Compound	Space group	System	Theory	Remark	Result	experimental value
In3Ga2Sb4As	No. 44	-	DFT (PBEsol)	-	mean atomic volume 30.9 Å3/atom	-
w-BN	-	under biaxial strain of +1.5% in the (0001) plane	PET-OMAD-S (machine-learned potential)	-	mean atomic volume 6.0 Å3/atom	unstrained BN (F-43m): volume 5.91 Å³/atom (diffraction)
RuNiSi4	R-3m	-	DFT (PBE)	-	mean atomic volume 14.3 Å3/atom	-
wurtzite CuI	P63mc	+3% uniaxial strain along [0001], other dimensions held	AM05	-	total energy per atom referenced to zero strain 4.954 meV atom⁻¹	-
ScInO3	No. 155	-	DFT (PBEsol)	-	formation energy per atom -2.59 eV atom⁻¹	-
TiAlNb5Ru7	No. 38	+2% strain applied along the [010] axis	PET-OMAD-S (machine-learned potential)	-	mean atomic volume 15.1 Å3/atom	-
PtNi3Si4	Pm	-	GFN1-xTB (tight binding)	doubtful: it relaxed to a cell whose proportions differ from the given one's by over 8%	mean atomic volume 14.5 Å3/atom	-
hexagonal NbB2	-	+0.5% strain applied along the [1-100] axis	DFT (PBEsol)	-	density of states within about 0.2 eV of the Fermi energy 0.331 states/eV per atom; average Fermi velocity 8.280 10⁵ m/s; total energy per atom referenced to zero strain 0.420 meV atom⁻¹; uniaxial tensile stress (negative in compression) 2.700 GPa	-
AgCuSn2	No. 58	-	DFT (PBEsol)	-	formation energy per atom -0.01 eV atom⁻¹	-
Li2AuIn	No. 216	-	DFT (PBE)	-	mean atomic volume 17.5 Å3/atom	volume 16.90 Å³/atom (diffraction)
GeSi5	P3m1	+1.5% biaxial strain in the (0001) plane	HSE06@PBE	-	calculated E_g 1.01 eV	-
MgZn5O6	No. 8	-	HSE06@PBE	-	calculated E_g 2.81 eV	-
SnGeSb4Se8	No. 1	-	DFT (PBE)	-	formation energy per atom -0.23 eV atom⁻¹	-
ZrHf3Si8	No. 21	-	rSCAN	-	density of states within about 0.4 eV of the Fermi energy 0.293 states/eV per atom	-
Ge3Hf3N8	No. 174	-3% (0001) biaxial strain, out-of-plane dimension fixed	r2SCAN meta-GGA	-	electron effective mass m* 0.33 m0	-
Cd3SSe2	No. 146	-	PBE+D3(BJ)	-	harmonic mean of the directional hole effective masses 0.222 m0	-
CaSrSn2O6	No. 225	-	DFT (PBEsol)	-	calculated E_g 1.54 eV	-
HfTaSe4	No. 10	-	PBE+D3(BJ)	-	unit-cell parameter a 6.092 Å; lattice parameter b 3.563 Å; lattice constant c 6.195 Å; crystallographic density D_x 8.340 g/cm³; average distance from each atom to its closest neighbor 2.613 Å; conventional-cell β 90.11 °	-
TaRu3	No. 221	-	MACE-MPA-0 (machine-learned potential)	-	formation energy per atom -0.19 eV atom⁻¹	-
BaMgF2Cl2	No. 166	-	DFT (PBE)	-	formation energy per atom -2.46 eV atom⁻¹	-
PbSnSTe	No. 160	-	DFT (PBEsol)	doubtful: the gap is so narrow that the bands may be inverted	electron effective mass m* 0.12 m0	-
Sn2PbSeTe2	No. 156	-	DFT (PBE)	-	B_0 31 GPa	-
Pb3STe2	I4/mmm	I4mm order	PBEsol0	doubtful: it includes the strain energy of another functional's geometry	energy relative to the I4/mmm ordering -0.021 meV atom⁻¹	-
alpha-Ga2O3	-	+1% strain applied along the [0001] axis	HSE06@PBE	-	calculated minimum direct energy gap 4.557 eV	unstrained Ga2O3 (corundum, R-3c): smallest direct gap 5.32 eV
BaSrHf2O6	No. 121	under biaxial strain of -1% in the (110) plane	DFT (PBE)	-	strain perpendicular to the (110) plane 0.554 %	-
corundum V2O3	-	-	DFT-LDA	doubtful	density of states within about 0.2 eV of the Fermi energy 0.408 states/eV per atom; near-E_F spin polarization 6.77 %	-
MgZn2O3	R3	at 5 GPa	DFT (PBEsol)	-	ΔV/V -3.345 %	-
HfTi3N4	Pm-3m	-	DFT (PBE)	doubtful: it includes the strain energy of another functional's geometry	formation energy per atom -1.65 eV atom⁻¹	-
YScAlN3	No. 156	-	GW (G0W0 from PBE)	-	calculated minimum direct energy gap 2.305 eV	-
Co2C	No. 58	-	DFT (PBEsol)	-	mean atomic volume 8.9 Å3/atom	volume 9.38 Å³/atom (diffraction)
epsilon-ZrH2	No. 139	-	DFT (PBEsol)	-	resistivity–mean free path product in the basal plane 19.82 10⁻¹⁶ Ω m²; c-axis resistivity scaling figure of merit (ρ_0λ) 18.03 10⁻¹⁶ Ω m²	-
Ag2Ga2SeSTe2	-	sheet, on the lattice of In2Ga2SeSTe2	PBEsol+D3(BJ)	-	IP 3.73 eV	-